Simulation summary

Formula; Space group; Case; measured; Functional; Remark; Result
triclinic C12H14Cl2P2O8; P-1, no. 2; -; -; DFT-LDA; -; hole mass (harmonic mean over directions) 2.963 m_e
SiSn; P4122; -; -; HSE06 hybrid DFT; -; calculated band gap 0.52 eV
monoclinic Sn4CdZnO6; Pm, no. 6; -; -; MACE-MPA-0 (machine-learned potential); -; "shear modulus (Hill average) 11.10 GPa; Young's modulus (Hill average) 28.11 GPa; Poisson's ratio (Hill average) 0.266; longitudinal speed of sound in a polycrystal 2.586 km/s; transverse speed of sound in a polycrystal 1.460 km/s; elastic Debye temperature 178.4 K"
Ta3Sn; Pm-3n; +2% biaxial strain in the (110) plane; -; MVS; -; density of states within about 0.2 eV of the Fermi level 0.831 states/eV per atom
tetragonal AlNi8; I4/mmm, no. 139; -; -; MACE-MPA-0 (machine-learned potential); -; bulk modulus 191 GPa
hexagonal ZnMn3C2; P63/mmc, no. 194; moments aligned ferromagnetically; -; HSE06 hybrid DFT; doubtful; volume 11.0 Å³ per atom
monoclinic AuAgNi8; P2/m, no. 10; -; -; DFT (PBEsol); -; calculated band gap 0.00 eV
cupric molybdate-III; P-1, no. 2; biaxially strained by +2% in the (001) plane; -; DFT (PBEsol); -; magnetic moment 0.00 μB per atom
SrCaIrRh3; R3m; +3% biaxial strain in the (11-20) plane, other dimensions held; -; DFT (PBEsol); -; "density of states within about 0.2 eV of the Fermi level 1.169 states/eV per atom; energy relative to the unstrained cell 30.01 meV/atom; mean in-plane stress, positive in tension 8.255 GPa"
tetragonal VNaCs2ClF5; I4mm, no. 107; alternating spin-up and spin-down (101) planes; -; r2SCAN meta-GGA; -; magnetic moment 0.00 μB per atom
monoclinic H2CdF4; C2/m, no. 12; constrained to the H2HgF4 lattice; -; HSE06+BSE; -; "binding energy of the lowest direct exciton 1.636 eV; energy of the lowest bright exciton 4.941 eV; refractive index at 589 nm with excitons 1.536"
1T-zirconium(IV) telluride; -; -; -; rev-vdW-DF2; -; volume 29.7 Å³ per atom
Ba5AuZn4; P4/mmm; +1.5% uniaxial strain along [100], other dimensions held; -; r2SCAN meta-GGA; -; "mean distance to the nearest neighbour 3.516 Å; shortest distance from Au to its first shell of neighbours 3.484 Å; longest distance from Au to its first shell of neighbours 3.484 Å"
orthorhombic Al5Ag3; Pmmm, no. 47; -; -; optB88-vdW; -; density of states within about 0.2 eV of the Fermi level 0.352 states/eV per atom
orthorhombic In3RhCa4; Pmm2, no. 25; -; -; SevenNet-l3i5 (machine-learned potential); -; "shear modulus (Hill average) 11.78 GPa; Young's modulus (Hill average) 31.60 GPa; Poisson's ratio (Hill average) 0.341; longitudinal speed of sound in a polycrystal 3.314 km/s; transverse speed of sound in a polycrystal 1.629 km/s; elastic Debye temperature 178.5 K"
tetragonal Ti5HfSi4; P4/m, no. 83; -; -; SCAN; doubtful: it includes the strain energy of another functional's geometry; formation energy -0.77 eV per atom
hexagonal SnNiLa; P63/mmc, no. 194; -; -; PET-OMat-S (machine-learned potential); without LO-TO splitting; highest zone-center phonon 188 cm⁻¹
hafnium(IV) oxide; -; two-dimensional crystal; -; DFT-LDA; -; "hole mass (harmonic mean over directions) 1.553 m_e; mean in-plane Young's modulus of the sheet 171.9 N/m"
orthorhombic SnAg2SSe2; Cmc21, no. 36; sheared by +3.38% between the [010] and [100] axes; -; HSE06 hybrid DFT; -; "mean distance to the nearest neighbour 2.526 Å; shortest distance from Ag to its first shell of neighbours 2.603 Å; longest distance from Ag to its first shell of neighbours 2.718 Å"
rhombohedral Cu4Pt3; R3m, no. 160; biaxially strained by -2% in the (0001) plane; -; HSE06 hybrid DFT; -; density of states within about 0.2 eV of the Fermi level 0.299 states/eV per atom
tetragonal silver aluminum ditelluride; I-42d, no. 122; (100) in-plane biaxial strain of +3%, no out-of-plane cell relaxation; unstrained AgAlTe2 (I-42d): band gap 2.27 eV (300 K, room-temperature measurement quoted from Tell et al.); optB86b-vdW; -; calculated band gap 0.94 eV
C6H16O14; P-1; -1.5% biaxial strain in the (001) plane, other dimensions held; -; HISS; -; "calculated smallest direct gap 8.129 eV; hole mass (harmonic mean over directions) 1.652 m_e"
rhombohedral SnHgSeTe; R3m, no. 160; -; -; r2SCAN+rVV10; -; "density 8.105 g/cm³; mean distance to the nearest neighbour 2.966 Å; lattice constant a 4.252 Å; lattice constant c 20.64 Å; shortest distance from Hg to another atom 2.942 Å"
In6N4PAs; P3m1; at 2 GPa; -; DFT (PBEsol); -; volume 18.4 Å³ per atom